First-principles data

According to HSEsol, Mg₃CaSe₄ in Cm (external pressure of 3 GPa) has a calculated direct band gap of 2.763 eV.

At the LDA+U level, Rb2Cu2HfS4 in C222 shows a calculated direct band gap of 2.782 eV.

At the hybrid DFT (HSE06) level, scheelite-type YVO4 in I41/a shows a calculated direct band gap of 4.346 eV. Measurements on YVO4 (zircon, I41/amd) find a band gap of 3.8 eV (single crystal, optical absorption and reflectance).

At the r2SCAN0 level, RhYTe in F4̄3m shows a calculated direct band gap of 1.733 eV.